{"compound": "delta-Al3Pd2", "system": "Al-site Pb (11-fold site), substitution level 1/27", "method": "OFR2", "remark": "doubtful: it includes the strain energy of another functional's geometry", "substitution energy [eV]": 1.63}
{"compound": "rhombohedral Pb4S7O", "space_group": "R3", "method": "DFT-r2SCAN", "density of states within about 0.4 eV of the Fermi level [states/eV per atom]": 0.449}
{"compound": "NiO", "space_group": "R-3m", "measured": "ordered moment = 1.94 μB (for Ni, 2 K, neutron powder diffraction)", "method": "BEEF-vdW", "largest spin moment on one atom [μB]": 1.343}
{"compound": "monoclinic TcBa3O6", "space_group": "C2/m", "method": "DFT-r2SCAN", "volume [Å³ per atom]": 16.7}
{"compound": "orthorhombic VMgO3", "space_group": "Cmcm", "method": "BEEF-vdW", "theoretical widest gap near the Fermi level [eV]": 2.183, "theoretical gap between filled and empty levels [eV]": 1.241}
{"compound": "monoclinic Al2Ga4As3P3", "space_group": "C2", "method": "PET-OMAD-S (machine-learned potential)", "formation energy [eV per atom]": -0.40}
{"compound": "orthorhombic ordered Cd0.75Zn0.25Se", "space_group": "Pmm2", "system": "Zn-site Hg, substitution level 1/4", "method": "DFT-r2SCAN", "lattice constant a [Å]": 4.266, "lattice constant b [Å]": 8.556, "lattice constant c [Å]": 6.054, "mean distance from the doped site to its 4 nearest neighbours [Å]": 2.678, "change in volume per atom [%]": 1.625}
{"compound": "rhombohedral WZn2MgO6", "space_group": "R3", "system": "neutral vacant Zn site (3-fold site), calculated in a cell of 40 atoms", "method": "DFT-PBEsol", "mean outward shift of the defect site's first shell of neighbours [Å]": 0.186, "largest shift of a host atom [Å]": 0.194}
{"compound": "rhombohedral ZnMn2C", "space_group": "R-3m", "system": "C-site P, substitution level 1/7", "method": "DFT-r2SCAN", "remark": "doubtful", "net spin moment of the cell [μB]": 35.17}
{"compound": "Y3AgZn2", "space_group": "P4/mmm", "system": "(101) surface, 10.1 Å film", "method": "DFT-r2SCAN", "work function [eV]": 3.36}
{"compound": "Na5InO4", "space_group": "Pmmn", "method": "DFT-PBEsol", "theoretical band gap [eV]": 1.81}
{"compound": "rhombohedral PdFeLa2O6", "space_group": "R-3", "system": "(11-20) surface plane, 5.6-Å-thick slab", "method": "DFT-HSE06", "remark": "not the ground state", "theoretical band gap [eV]": 1.13}
{"compound": "hexagonal In3Rh2Ti3", "space_group": "P-62m", "system": "neutral vacant In site, calculated in a cell of 24 atoms", "method": "r2SCAN+SOC", "density of states within about 0.4 eV of the Fermi level [states/eV per atom]": 0.680}
{"compound": "alpha-Ti", "space_group": "P63/mmc", "system": "Cd substituting for Ti, 1 in 36", "method": "DFT-PBEsol", "density of states within about 0.4 eV of the Fermi level [states/eV per atom]": 1.270}
{"compound": "ilmenite TiNiO3", "space_group": "R-3", "system": "Ni-site Mo, substitution level 1/8", "method": "DFT-r2SCAN", "remark": "not the ground state", "net spin moment of the cell [μB]": 16}
{"compound": "monoclinic InZnRbAs2", "space_group": "C2/m", "system": "Zn-site Ga, substitution level 1/6", "method": "N12", "remark": "doubtful: it includes the strain energy of another functional's geometry", "substitution energy [eV]": 0.14}
{"compound": "monoclinic ordered Sn0.125Ge0.875Te", "space_group": "Pm", "method": "DFT-r2SCAN", "lattice constant a [Å]": 6.159, "lattice constant b [Å]": 8.447, "lattice constant c [Å]": 8.899}
{"compound": "monoclinic VHfSi2O7", "space_group": "C2", "system": "neutral He in an interstitial position, 33-atom cell, μ_i = μ_i(pure element)", "method": "DFT-PBEsol", "formation energy [eV]": 0.62}
{"compound": "rhombohedral ScLa2", "space_group": "R32", "system": "La-site K (next to 6 La and 6 Sc), substitution level 1/16", "method": "DFT-PBEsol", "density of states within about 0.4 eV of the Fermi level [states/eV per atom]": 1.603}
{"compound": "trigonal Pt2RuSc3", "space_group": "P-3m1", "system": "(10-10) surface plane, 7.9-Å-thick slab", "method": "GAM", "density of states within about 0.2 eV of the Fermi level [states/eV per atom]": 0.648}
{"compound": "monoclinic Ti2FeSi2", "space_group": "C2/m", "system": "Si-site Ga (next to 3 Fe, 1 Si and 5 Ti), substitution level 1/12", "method": "r2SCAN+SOC", "remark": "doubtful: the average over energy may be far from the value at the Fermi level itself, and can even change the other way", "density of states within about 0.4 eV of the Fermi level [states/eV per atom]": 0.603}
{"compound": "orthorhombic AlNiRh", "space_group": "Fmmm", "method": "DFT-PBEsol", "volume [Å³ per atom]": 14.8}
{"compound": "Ti12PtIn3", "space_group": "P4/mmm", "system": "neutral Ti vacancy (site 2 of 5), 32-atom cell, from the pure elements", "method": "SG4", "remark": "doubtful: it includes the strain energy of another functional's geometry", "formation energy [eV]": 1.97}
{"compound": "hexagonal Cu3Rh3Ir", "space_group": "P63/m", "method": "DFT-HSE06", "density of states within about 0.4 eV of the Fermi level [states/eV per atom]": 0.673}
{"compound": "monoclinic Au2Pd6Pt", "space_group": "C2/m", "method": "MACE-MPA-0 (machine-learned potential)", "formation energy [eV per atom]": -0.04}
{"compound": "tetragonal Zn2AuLa3", "space_group": "P4/mmm", "system": "(110) surface plane, 7.9-Å-thick slab", "method": "DFT-r2SCAN", "mean distance to the nearest neighbour [Å]": 3.149, "distance between the film's outermost nuclei [Å]": 5.224, "shortest distance between two atoms [Å]": 3.087}
{"compound": "monoclinic Pt8La2P", "space_group": "Cm", "system": "neutral La on the Pt site (site 2 of 5), 33-atom cell, μ_i = μ_i(pure element)", "method": "SCAN+rVV10", "remark": "doubtful: it includes the strain energy of another functional's geometry", "formation energy [eV]": 1.96}
{"compound": "rhombohedral Sn4Ni2Pd", "space_group": "R-3m", "system": "(0001) surface plane, 8.9-Å-thick slab", "method": "DFT-HSE06", "density of states within about 0.2 eV of the Fermi level [states/eV per atom]": 0.428}
{"compound": "cubic Cu2YLa", "space_group": "Fm-3m", "method": "PET-OMat-S (machine-learned potential)", "formation energy [eV per atom]": -0.18}
{"compound": "CaMgP2Se6", "system": "neutral Mg-on-Se antisite in a sheet, 30-atom cell", "method": "AM05", "remark": "doubtful", "electron affinity [eV]": 4.37}
{"compound": "TaCu2Al", "space_group": "P4/mmm", "system": "(110) surface, 10.1 Å film", "method": "DFT (LDA)", "remark": "doubtful: it includes the strain energy of another functional's geometry", "surface energy [J/m²]": 2.11}
{"compound": "tetragonal Pt4Ru5", "space_group": "I4/mmm", "system": "(001) surface plane, 5.7-Å-thick slab", "method": "r2SCAN+SOC", "theoretical band gap [eV]": 0.00}